{"formula": "Mo6CoNiB6 (molybdenum cobalt nickel boride)", "sg": "C2/m", "xc": "DFT (PBEsol)", "density [g/cm³]": 8.918, "mean distance to the nearest neighbour [Å]": 2.080, "lattice constant a [Å]": 8.379, "lattice constant b [Å]": 3.154, "lattice constant c [Å]": 10.69, "β of the conventional cell [°]": 90.03}
{"formula": "ordered Cd0.5Zn0.5O", "sg": "Cmmm", "xc": "DFT (PBEsol)", "density [g/cm³]": 5.970, "mean distance to the nearest neighbour [Å]": 2.020, "lattice constant a [Å]": 7.911, "lattice constant b [Å]": 8.734, "lattice constant c [Å]": 3.378, "mean distance from Cd to its 4 nearest neighbours [Å]": 2.194}
{"formula": "Ga5BiAl2O12 (gallium bismuth aluminum oxide)", "sg": "R3", "xc": "DFT (PBEsol)", "density [g/cm³]": 6.611, "mean distance to the nearest neighbour [Å]": 1.934, "lattice constant a [Å]": 5.071, "lattice constant c [Å]": 27.20, "mean distance from Bi to its 6 nearest neighbours [Å]": 2.333, "mean distance from Ga to its 6 nearest neighbours [Å]": 2.022}
{"formula": "KNa3Te2O6", "sg": "P-3", "xc": "DFT (PBEsol)", "density [g/cm³]": 3.949, "mean distance to the nearest neighbour [Å]": 2.100, "lattice constant a [Å]": 5.923, "lattice constant c [Å]": 6.357, "mean distance from K to its 6 nearest neighbours [Å]": 2.632, "mean distance from Na to its 6 nearest neighbours [Å]": 2.610}
{"formula": "Ge2Bi2Te5", "sg": "Cm", "xc": "DFT (PBEsol)", "density [g/cm³]": 7.080, "mean distance to the nearest neighbour [Å]": 2.872, "lattice constant a [Å]": 13.55, "lattice constant b [Å]": 6.097, "lattice constant c [Å]": 9.560, "β of the conventional cell [°]": 134.5, "lab value": "Ge2Bi2Te5 (trigonal, P-3m1): density = 7.17 g/cm³ (293 K, calculated from lattice parameters)"}
{"formula": "ST12 silicon", "xc": "DFT (r2SCAN)", "density [g/cm³]": 2.539, "mean distance to the nearest neighbour [Å]": 2.370, "lattice constant a [Å]": 5.669, "lattice constant c [Å]": 6.857, "mean distance from Si to its 4 nearest neighbours [Å]": 2.377, "lab value": "Si (P43212): a = 5.67, c = 6.79 Å (nanostructure, selected-area electron diffraction); Si (diamond type, Fd-3m): density = 2.33 g/cm³"}
{"formula": "Al2InGa3Sb6 (aluminum indium gallium antimonide)", "sg": "C2", "xc": "DFT (PBEsol)", "density [g/cm³]": 6.534, "mean distance to the nearest neighbour [Å]": 2.816, "lattice constant a [Å]": 3.135, "lattice constant b [Å]": 23.23, "lattice constant c [Å]": 7.738, "β of the conventional cell [°]": 90.14}
{"formula": "ZrVS8 (zirconium vanadium sulfide)", "sg": "P422", "xc": "DFT (PBEsol)", "density [g/cm³]": 3.662, "mean distance to the nearest neighbour [Å]": 2.219, "lattice constant a [Å]": 5.397, "lattice constant c [Å]": 6.206, "mean distance from S to its 3 nearest neighbours [Å]": 2.405}
{"formula": "Bi2Sb2S3Te3", "sg": "Cm", "xc": "PBE+D3(BJ)", "density [g/cm³]": 6.698, "mean distance to the nearest neighbour [Å]": 2.859, "mean distance from Te to its 3 nearest neighbours [Å]": 3.084}
{"formula": "ordered Zn0.25Cd0.75Se", "sg": "P-43m", "xc": "DFT-LDA", "density [g/cm³]": 5.823, "mean distance to the nearest neighbour [Å]": 2.492, "lattice constant a [Å]": 5.895, "mean distance from Se to its 4 nearest neighbours [Å]": 2.555}
{"formula": "ThCo2 intermetallic", "sg": "P6/mmm", "xc": "DFT (r2SCAN)", "density [g/cm³]": 11.02, "mean distance to the nearest neighbour [Å]": 2.524, "mean distance from Co to its 3 nearest neighbours [Å]": 2.287}
{"formula": "MnSb4 (manganese antimonide)", "sg": "P-1", "xc": "DFT (PBEsol)", "density [g/cm³]": 6.952, "mean distance to the nearest neighbour [Å]": 2.574, "lattice constant a [Å]": 4.054, "lattice constant b [Å]": 5.724, "lattice constant c [Å]": 6.269, "mean distance from Mn to its 6 nearest neighbours [Å]": 2.597}